LaUPt2 (Pmmn) was studied in r2SCAN meta-GGA, where its G equals 27 GPa and its Young modulus equals 73 GPa.
Within HSE06 hybrid DFT, rhombohedral Na3LiMo6Se8 (No. 148) is found to have a calculated smallest direct band-gap energy Eg,dir of 1.96 eV and a calculated band gap in the presence of spin-orbit coupling of 1.89 eV.
Within RPA, on RPBE's structures, the tetragonal Ni2GaSi3(101) surface (No. 115) (sites: 2) is found to have a hydrogen adsorption energy in the random phase approximation of -0.07 eV.
orthorhombic BaSrSiS4 (No. 62) was studied in r2SCAN meta-GGA, where its formation energy equals -1.8 eV/atom.
Lu4Te5 (P-1) was studied in r2SCAN meta-GGA, where its {001} Wulff area fraction equals 0.0 %.
the perovskite GdTiO3(100) surface was studied in r2SCAN meta-GGA, where its ionisation energy equals 3.1 eV.
Within the study of adsorption in HSE06 (starting from r²SCAN's structures), the (010) surface of Y17Fe6SbO36 (P1) (slab: large) is found to have a HSE06-calculated hydrogen adsorption energy ΔE_H of -0.83 eV.
rhombohedral Mn3Co2 (No. 166) was studied in OFR2, where its atomic volume equals 11 Å^3/atom.
rhombohedral Rh7AsP3 (No. 160) was studied in r2SCAN meta-GGA, where its G equals 76 GPa and its Young modulus equals 202 GPa.
Within HSE06 hybrid DFT, monoclinic AgGeH2SI3 (No. 9) is found to have a calculated energy band gap of 2.3 eV.
Within r2SCAN meta-GGA, tetragonal Ir5Be3Si2 (No. 87) is found to have a G of 153 GPa and a Young modulus of 390 GPa.
Within r2SCAN meta-GGA, tetragonal AlTiNbO6 (No. 79) is found to have a G of 42 GPa and a Young modulus of 112 GPa.
Within HSE06 hybrid DFT, triclinic In4Sn3O12 (No. 2) is found to have a calculated energy band gap of 2.8 eV. In the lab, In4Sn3O12 (alloy, R-3) shows an optical gap of 3.8 eV (film, UV absorption edge).
monoclinic SrCa3Mn8O16 (No. 6) was studied in r²SCAN+U, where its calculated energy band gap equals 1.5 eV.
Fe2Cr4O15 (C2) was studied in r²SCAN+U+rVV10, where its maximum on-site magnetic moment equals 3.89 μB, its magnetic polarization J equals 0.00 T and its energy gain of the FM state over the most stable alternative spin configuration equals -3 meV per magnetic atom.
orthorhombic BiRhO3 (No. 63) was studied in G0W0@r²SCAN, before the exciton, where its one-shot GW bandgap before subtracting the exciton binding energy equals 1.59 eV.
Within r2SCAN meta-GGA, MoAlSiH (Pnma) is found to have a total magnetic moment per atom of 0.0 Bohr magnetons per atom.
monoclinic Li3Cd2SbO6 (No. 12) was studied in r2SCAN meta-GGA, where its atomic volume equals 11 Å^3/atom.
monoclinic K3Sc3Po2Se4 (No. 12) was studied in HSE06 hybrid DFT, where its calculated smallest direct band-gap energy Eg,dir equals 2.42 eV and its calculated band gap in the presence of spin-orbit coupling equals 1.37 eV.
Within r²SCAN+rVV10, orthorhombic Rh2GaAs (No. 26) is found to have a density ρ of 9.66 g/cm³, an atomization energy per atom of 5.02 eV/atom and a density of states at the Fermi energy of 0.409 per eV per atom.
Within HSE06 hybrid DFT, orthorhombic Ba4As2Se (No. 55) is found to have a calculated energy band gap of 0.7 eV.
Within r2SCAN meta-GGA, hexagonal ZrIrBe (No. 189) is found to have a density ρ of 11.22 g/cm³, an atomization energy per atom of 6.38 eV/atom and a density of states at the Fermi energy of 0.457 per eV per atom.
orthorhombic K4TiSiAs4 (No. 23) was studied in r²SCAN+rVV10, where its formation energy equals -0.7 eV/atom.
LiAuIn2 (Fm-3m) was studied in r²SCAN+rVV10, where its atomic volume equals 19 Å^3/atom.